According to MN15-L, NaAlNH (#186) has a computed band gap of 3.92 eV. At the PET-MAD-S 1.6+D3(BJ) (machine-learned potential) level, Cs2SrH4 (#139) shows an energy of formation of -0.43 eV/atom. According to PET-OMAD-S (machine-learned potential), Ga3P2As (#156) (-1.5% biaxial strain parallel to (0001)) has a mean lattice thermal conductivity at 300 K of 34.12 W/(m K), a lattice thermal conductivity across the c axis at 300 K of 36.28 W/(m K), a lattice thermal conductivity along the c axis at 300 K of 29.80 W/(m K) and a mean lattice thermal conductivity at 300 K with a single isotope of each element of 35.17 W/(m K). At the HSE level, TaSiSb (P4/nmm) shows a density of states within about 0.2 eV of the Fermi level of 0.156 states/eV per atom. At the GW (G0W0 from PBEsol) level, Pb2SnSTe2 (#164) shows a computed band gap of 0.52 eV. According to r²SCAN, Cu7AgP4 (#215) has a density of 6.641 g/cm³, a mean distance to the nearest neighbour of 2.364 Å, a lattice constant a of 5.531 Å, a mean distance from Cu to its 4 nearest neighbours of 2.383 Å and a mean distance from Ag to its 4 nearest neighbours of 2.490 Å. According to GGA-PBEsol, Hg6SeSTe4 (#5) has a bulk modulus of 25 GPa. At the MGGAC level, RbBaAs (#129) shows a mean electron mass of 0.34 m_e. According to LDA, In2GaAsBi2 (#119) has a density of states within about 0.2 eV of the Fermi level of 0.110 states/eV per atom, a shear modulus (Hill average) of 21.41 GPa, a Young's modulus (Hill average) of 55.82 GPa, an elastic constant C11 of 78.82 GPa, an elastic constant C12 of 25.86 GPa and an elastic constant C13 of 37.26 GPa. In experiments on CaMg2Sb2 (P-3m1) at ambient pressure, the longitudinal speed of sound is 4.33 km/s (polycrystal) and the transverse speed of sound is 2.716 km/s (polycrystal). At the PET-OMAD-S (machine-learned potential) level, CaMg2Sb2 (#164) (under an applied pressure of 4 GPa) shows an elastic constant C44 of 37.12 GPa, a Poisson's ratio (Hill average) of 0.271, a longitudinal speed of sound in a polycrystal of 4.774 km/s, a transverse speed of sound in a polycrystal of 2.674 km/s and an elastic Debye temperature of 301.2 K. At the LDA level, PbSi3Ge8 (#1) (remark: doubtful: it includes the strain energy of another functional's geometry) shows an energy of formation of 0.08 eV/atom. At the AM05 level, Zr2Ti2GeSi (#99) (+1% biaxial strain parallel to (001)) shows a density of states within about 0.2 eV of the Fermi level of 0.872 states/eV per atom, an energy relative to the unstrained cell of 3.085 meV/atom and a mean in-plane stress, positive in tension of 2.680 GPa. According to GGA-PBEsol, Ca2SSe (#166) (-1.5% biaxial strain parallel to (0001)) (remark: without LO-TO splitting) has a top optical phonon of 272 cm-1. According to r²SCAN, AgAlSnTeS3 (#1) has a density of 4.248 g/cm³, a mean distance to the nearest neighbour of 2.381 Å, a lattice constant a of 5.795 Å, a lattice constant b of 6.093 Å, a lattice constant c of 6.544 Å and a mean distance from Te to its 3 nearest neighbours of 2.717 Å. According to vdW-DF-cx, B2 RhAl (Pm-3m) (-2% uniaxial strain along [110]) (remark: without LO-TO splitting) has a top optical phonon of 308 cm-1. At the PET-OMat-S (machine-learned potential) level, Pd4Pt2Ge3 (#38) shows an elastic Debye temperature of 230.9 K. At the r2SCAN+D3(BJ) level, PdNiTe4 (#10) shows a density of states within about 0.2 eV of the Fermi level of 0.463 states/eV per atom. According to HSE, Ca2Si3O8 (#12) has a computed band gap of 6.32 eV. According to HSE, MgIn2S4 (P-42m) has a computed band gap of 2.78 eV. According to HSE, BaSr3O4 (Pm-3m) (+2% biaxial strain in the (001) plane, other dimensions held) has a computed band gap of 3.88 eV. According to r²SCAN, MgTiRu2 (#123) has an energy of formation of -0.37 eV/atom. According to N12-SX, In3Al2N2P3 (#160) (+2.4% uniaxial deformation along [1-100]) has a computed band gap of 0.00 eV. According to r2SCAN+D3(BJ)-ATM, TaNSe (#12) has an energy of formation of -0.85 eV/atom. At the HSE06+D3(BJ) level, SrCdAsI (R-3m) shows an elastic constant C13 of 15.33 GPa, an elastic constant C33 of 41.68 GPa, an elastic constant C44 of 12.36 GPa and a Poisson's ratio (Hill average) of 0.263.